Computed values

Within LDA, cubic ThFe2 (Fd-3m) (at 12 GPa) is found to have a DOS within ~0.2 eV of EF of 1.590 states/eV per atom, a spin polarisation near the Fermi level of -47.29 % and a largest single-site spin moment (m_max) of 1.350 μB. Within rSCAN, GeTeSe4 (Cmmm) (at 6 GPa) (remark: doubtful: the cells may differ in a second way, such as a distortion that only some of them made, so their differences needn't come from the stated change) is found to have a DOS within ~0.2 eV of EF of 0.363 states/eV per atom. Cd7S5Se2 (I-4m2) (+1.12% shear strain between [001] and [110]) was studied in LDA, where its mh* (harmonic average over directions) equals 0.200 m_e. Experimentally, ZrS2 (P-3m1) has a highest zone-centre phonon of 335 cm⁻¹ (Raman at room temperature). trigonal ZrS2 (P-3m1) was studied in vdW-DF2 (remark: without LO-TO splitting), where its highest optical phonon frequency at Γ equals 305 cm^-1. A 2D slab of Hf2TaS2Se4 was studied in r2SCAN, where its workfunction equals 5.1 eV. Within PBEsol, a sheet of SnReS4 is found to have a workfunction of 5.5 eV. Measurements on ZnTe (P63mc) find a band gap of 2.3 eV (nanostructure, micro-photoluminescence of single nanowires at room temperature). Within HSE06@PBE, wurtzite ZnTe (P6_3mc) is found to have a calculated bandgap energy of 2.2 eV. Within rVV10, Pb4S2TeSe (Pm) is found to have a V/N of 31 Å³ per atom. Within r2SCAN, trigonal Pt2HgTe3 (P-3m1) (-3% biaxial strain parallel to (0001)) is found to have a unit cell dimension a of 7.718 Å, a c-axis lattice parameter of 5.747 Å, a mass per unit volume of 10.91 g/cm^3, a mean nearest-neighbour distance of 2.666 Å, a minimum first-shell coordination distance d_min of Pt of 2.617 Å and a d_max from Pt to its first coordination shell of 2.874 Å. Within PBE, orthorhombic Pb2TiHfO6 (Pmm2) (remark: doubtful) is found to have a mh* (harmonic average over directions) of 0.565 m_e. rhombohedral LiFe6Ga4 (R-3m) (-4.5% biaxial strain parallel to (0001)) was studied in r2SCAN, where its DOS within ~0.4 eV of EF equals 0.454 states/eV per atom, its spin polarisation near the Fermi level equals -30.09 % and its largest single-site spin moment (m_max) equals 2.233 μB. Within PET-OMat-S+D3(BJ) (machine-learned potential), monoclinic InGaAlAs3 (Cm) is found to have a V/N of 25 Å³ per atom. Zr3CN2 (P-3m1) (+2.25% uniaxial strain along [1-100], other dimensions held) was studied in PBEsol, where its DOS within ~0.2 eV of EF equals 0.301 states/eV per atom, its energy difference ΔE with respect to the unstrained lattice equals 8.548 meV/atom and its applied uniaxial stress (σ > 0 for tension) equals 10.04 GPa. Within PBEsol, tetragonal BaSrHf2O6 (P4/mmm) (+2.4% uniaxial deformation along [001], cell otherwise fixed) is found to have an energy difference ΔE with respect to the unstrained lattice of 7.978 meV/atom and an applied uniaxial stress (σ > 0 for tension) of 7.571 GPa. Experiment gives MnSi (P213) a formation enthalpy of -14.48 kcal/mol (298 K). hexagonal MnSi (P6_3/mmc) (initial structure: wurtzite) was studied in LDA (remark: doubtful), where its ΔEf equals 0.4 eV per atom. Within PET-OMAD-S (machine-learned potential), orthorhombic Hg2GeSe4 (Aem2) is found to have a transverse acoustic velocity vT in polycrystalline form of 1.405 km/s and a Debye characteristic temperature from elastic data of 158.0 K.